Computed values

According to PBE+D3(BJ), trigonal ordered VS<sub>0.25</sub>Se<sub>1.75</sub> (space group No. 156) has a ρ of 5.887 g/cm³, a mean nearest-neighbor separation of 2.453 Å, an a-axis lattice constant of 3.280 Å, a unit-cell edge length c of 23.88 Å and an average V-site bond length (6 nearest neighbors) of 2.460 Å.
At the r2SCAN level, Cu2CoSn (space group Fm-3m) shows a ρ of 9.267 g/cm³, a mean nearest-neighbor separation of 2.608 Å, an a-axis lattice constant of 6.022 Å and an average Co-site bond length (8 nearest neighbors) of 2.608 Å. As measured, it has a = 5.982 Å (Heusler).
At the LDA level, tetragonal ordered AlAs<sub>0.2</sub>Sb<sub>0.8</sub> (space group No. 123) shows a ρ of 5.661 g/cm³, a mean nearest-neighbor separation of 2.948 Å, an a-axis lattice constant of 3.378 Å, a unit-cell edge length c of 17.92 Å and an average Al-site bond length (14 nearest neighbors) of 3.186 Å.
According to PBEsol, NbRuSi (space group F-43m) has a ρ of 7.347 g/cm³, a mean nearest-neighbor separation of 2.535 Å, an a-axis lattice constant of 5.855 Å and an average Nb-site bond length (4 nearest neighbors) of 2.535 Å.
At the PBE+D3(BJ) level, ordered ReS₁.₅Te₀.₅ (space group Imm2) shows a ρ of 8.607 g/cm³, a mean nearest-neighbor separation of 2.433 Å, an a-axis lattice constant of 3.161 Å, a lattice constant b of 24.29 Å, a unit-cell edge length c of 5.992 Å and an average Re-site bond length (6 nearest neighbors) of 2.477 Å.
At the rVV10 level, orthorhombic ordered PbS<sub>0.5</sub>Se<sub>0.5</sub> (space group No. 25) (pressurized to 1.5 GPa) shows a ρ of 7.745 g/cm³, a mean nearest-neighbor separation of 3.038 Å and a shortest interatomic distance involving Pb of 3.038 Å.
According to PBEsol, SrCd2Sb2 (space group P-3m1) has a ρ of 6.222 g/cm³, a mean nearest-neighbor separation of 2.960 Å, an a-axis lattice constant of 4.706 Å, a unit-cell edge length c of 7.737 Å and an average Sb-site bond length (7 nearest neighbors) of 3.080 Å. When SrCd2Sb2 (P-3m1) is measured, a = 4.709, c = 7.822 Å (diffraction).
At the r2SCAN level, trigonal TaTiSi (space group No. 153) shows a ρ of 8.946 g/cm³, a mean nearest-neighbor separation of 2.709 Å, an a-axis lattice constant of 4.860 Å, a unit-cell edge length c of 6.993 Å and an average Ti-site bond length (10 nearest neighbors) of 2.774 Å.